First-principles data

According to HSE06@PBE, Ga3 In1 N4 (P3m1, #156) (uniaxial strain ε = -3% along [0001]) has a calculated minimum direct energy gap of 2.068 eV. As measured, Ga3 In1 N4 (alloy, P63mc) has a band gap of 2.55 eV (film, 105 nm, 295 K, optical transmission).

According to LDA, Bi1 Cu1 F1 N1 (P3m1, #156) has a calculated minimum direct energy gap of 0.769 eV.